Simulation summary

Crystal & Space group & Case & Method & Remark & Result & observed \\
\hline
PtNiSi2 & Pmn21 & (100) surface, 10.6 Å film & PBE & - & average distance from each atom to its closest neighbor 2.328 Å; slab thickness between the outermost nuclei 8.800 Å; smallest interatomic separation 2.233 Å & - \\
Mg2CdZnS2O2 & Pm & - & PBEsol & doubtful & direction-averaged optical dielectric constant 5.004; directionally averaged long-wavelength refractive index 2.237 & - \\
Ni$_{2}$Rh$_{3}$ & C2/m, no. 12 & - & MACE-MPA-0 (machine-learned potential) & - & bulk modulus 238 GPa & - \\
corundum-type In$_{2}$O$_{3}$ & R$\bar{3}$c, no. 167 & (0001) facet, 9.7 Å slab & HSE06@PBE & - & calculated band-gap energy 2.9 eV & bulk In2O3 (corundum (α), R-3c): optical gap 3.7 eV \\
ordered W$_{0.5}$Mo$_{0.5}$B$_{2}$ & R3m, no. 160 & (11$\bar{2}$0) facet, 4.5 Å slab & PBEsol & - & average distance from each atom to its closest neighbor 1.887 Å; slab thickness between the outermost nuclei 3.102 Å; smallest interatomic separation 1.657 Å & - \\
α-NiS & - & (11$\bar{2}$0) facet, 5.1 Å slab & PBEsol & - & work function 5.2 eV & - \\
MnNaF$_{4}$ & P2$_{1}$/c, no. 14 & (001) facet, 8.4 Å slab & PBE & - & largest local spin magnetic moment μ$_{spin}$ 3.653 Bohr magnetons & - \\
2H-TaS$_{2}$ & - & two-dimensional (2D) nanosheet, 5L & PBE+D3(BJ) & - & work function 5.9 eV & TaS2 (P63/mmc): work function 5.6 eV \\
Pb3SiC2 & P3m1 & sheet, 2 layers & rev-vdW-DF2 & - & electronic DOS in a window of about ±0.2 eV centered on the Fermi energy 0.299 states/eV per atom & - \\
FeRbS$_{2}$ & C2/c, no. 15 & - & PBEsol & - & electronic DOS in a window of about ±0.2 eV centered on the Fermi energy 0.720 states/eV per atom; spin polarisation in the vicinity of the Fermi level -66.06 %; largest local spin magnetic moment μ$_{spin}$ 0.694 Bohr magnetons & ordered moment 1.8 μB (powder, for Fe, neutron diffraction) \\
Sn$_{2}$Li$_{5}$ & R$\bar{3}$m, no. 166 & (0001) facet, 6.6 Å slab & PBE & - & surface formation energy 0.7 J/m2 & - \\
AlIn$_{2}$As$_{2}$Sb & Imm2, no. 44 & (010) facet, 4.3 Å slab & LDA & doubtful: it includes the strain energy of another functional's geometry & surface formation energy 0.6 J/m2 & - \\
L1₀-ordered AgAu & - & (101) facet, 14.4 Å slab & EAM (force field) & - & surface formation energy 1.0 J/m2 & - \\
KScO2 & R-3m & - & LDA & - & unit cell dimension a 3.158 Å; unit-cell edge length c 17.90 Å; mass density 3.740 g/cm^3; average distance from each atom to its closest neighbor 2.247 Å; smallest interatomic separation 2.116 Å & a = 3.22, c = 18.3 Å (α-NaFeO2 type, powder), density 3.46 g/cm³ (α-NaFeO2 type, powder) \\
Mg2Hg & Pnma & Sn substituting for Hg, 1 in 8 & PBEsol & - & unit cell dimension a 6.249 Å; b 4.572 Å; unit-cell edge length c 8.853 Å; ⟨d⟩ from the doped site to its 10 NNs 3.052 Å; lattice volume change on a per-atom basis 1.934 % & - \\
ilmenite (FeTiO$_{3}$) & - & - & LDA & - & electronic DOS in a window of about ±0.4 eV centered on the Fermi energy 0.378 states/eV per atom; spin polarisation in the vicinity of the Fermi level -99.64 %; largest local spin magnetic moment μ$_{spin}$ 3.675 Bohr magnetons & ordered moment 4 μB (ilmenite, for Fe) \\
BiSb$_{5}$Te$_{9}$ & Cm, no. 8 & two-dimensional (2D) nanosheet, 1L & vdW-DF-cx & - & calculated band-gap energy 0.8 eV & - \\
ordered KCl$_{0.6}$Br$_{0.4}$ & R$\bar{3}$m, no. 166 & strontium-on-potassium substitution (SrK) (site 3 of 3), 6.67% Sr-doped & WC & doubtful: the moment doesn't fit the electron count, so bands are partly filled on this k-mesh & M$_{tot}$ per cell 0.556 Bohr magnetons; largest local spin magnetic moment μ$_{spin}$ 0.054 Bohr magnetons & - \\
WVSi$_{4}$ & Cmmm, no. 65 & (010) facet, 15.6 Å slab & r²SCAN & doubtful: it includes the strain energy of another functional's geometry & surface formation energy 2.5 J/m2 & - \\
GaInO$_{3}$ & R$\bar{3}$, no. 148 & (0001) facet, 4.7 Å slab & PBEsol & - & surface formation energy 1.3 J/m2 & - \\
FeCr$_{3}$Co$_{2}$O$_{8}$ & R$\bar{3}$m, no. 166 & - & SevenNet-0 (machine-learned potential) & not the ground state & cell volume per atom 11 A^3/atom & - \\
Sn$_{3}$Si$_{2}$GeC$_{6}$ & Cm, no. 8 & - & HSEsol & - & calculated band-gap energy 1.8 eV & - \\
LaBi3 & Pm-3m & - & PBE & - & electronic DOS in a window of about ±0.2 eV centered on the Fermi energy 0.585 states/eV per atom; mean carrier speed at the Fermi energy 7.847 10⁵ m/s & - \\
Sn2S3Se & Imm2 & (110) surface, 10.5 Å film & PET-OMat-S (machine-learned potential) & - & surface formation energy 0.3 J/m2 & - \\